First-principles data

We ran WC on the Au3Ag2In4 (11-20) surface (space group P3m1) (6.7 Å thick) (remark: doubtful) and found that its density of states within about 0.2 eV of the Fermi level is 0.459 states/eV per atom.
We ran HSE on the Mg2Ir3Sb (10-10) surface (space group P-3m1) (11.5 Å thick) and found that its density of states within about 0.2 eV of the Fermi level is 0.284 states/eV per atom.
We ran HSE on the Pd2NiSn4 (10-11) surface (space group R-3m) (7.2 Å thick) and found that its density of states within about 0.2 eV of the Fermi level is 0.360 states/eV per atom.
When the (001) facet of dihafnium nitride (Hf2N) (space group Pnnm) (4.8 Å thick) is calculated with r²SCAN, the density of states within about 0.2 eV of the Fermi level is 0.813 states/eV per atom.
When the Sc3Rh2In3 (10-10) surface (space group P-62m) (6.4 Å thick) is calculated with GGA-PBEsol, the density of states within about 0.2 eV of the Fermi level is 0.891 states/eV per atom.
We ran GGA-PBEsol on Sc5SiS4 (space group I4/m) and found that its density of states within about 0.2 eV of the Fermi level is 0.413 states/eV per atom, its shear modulus (Hill average) is 62.49 GPa, its Young's modulus (Hill average) is 155.6 GPa, its elastic constant C11 is 219.1 GPa, its elastic constant C12 is 53.38 GPa and its elastic constant C13 is 31.20 GPa.
When the CaNiAl (010) surface (space group Pbcm) (3.7 Å thick) is calculated with HSE, the density of states within about 0.2 eV of the Fermi level is 0.534 states/eV per atom.
When the KNi2Sb2P2 (100) surface (space group Immm) (12.6 Å thick) is calculated with GGA-PBEsol, the density of states within about 0.2 eV of the Fermi level is 0.530 states/eV per atom.
In experiments on MnPd2In (Fm-3m), the ordered moment is 4.3 μB (powder, for Mn, neutron diffraction). When Heusler MnPd2In is calculated with GGA-PBEsol, the density of states within about 0.2 eV of the Fermi level is 0.474 states/eV per atom, the mean Fermi velocity is 6.964 10⁵ m/s, the spin polarisation near the Fermi level is -22.04 % and the largest spin moment on one atom is 3.955 μB.
We ran vdW-DF2 on the (100) surface of CaZn3Ge2 (space group C2/m) (21.5 Å film) and found that its density of states within about 0.2 eV of the Fermi level is 0.266 states/eV per atom.
When the (10-11) surface of ThCd2 (space group P6/mmm) (10.6 Å film) is calculated with HSE (remark: doubtful), the density of states within about 0.2 eV of the Fermi level is 0.550 states/eV per atom.
When a (10-10) surface slab of ruthenium monoboride (RuB) (t ≈ 12 Å, outermost B atoms replaced with C) is calculated with HSEsol, the density of states within about 0.2 eV of the Fermi level is 0.240 states/eV per atom.
When the Y2ScAu (010) surface (space group Imm2) (5.1 Å thick) is calculated with MS-B86bl, the density of states within about 0.2 eV of the Fermi level is 1.944 states/eV per atom.
When the FeIrPt6 (100) surface (space group I4/mmm) (5.8 Å thick) is calculated with HISS, the density of states within about 0.2 eV of the Fermi level is 0.472 states/eV per atom, the spin polarisation near the Fermi level is -31.47 % and the largest spin moment on one atom is 3.769 μB.
When a freestanding sheet of TaW2SnS8 (space group Cm) (2 monolayers) is calculated with LDA, the density of states within about 0.2 eV of the Fermi level is 0.337 states/eV per atom.
We ran LDA on a sheet of InSb2Se (space group R3m) (1 layer) and found that its density of states within about 0.2 eV of the Fermi level is 0.591 states/eV per atom.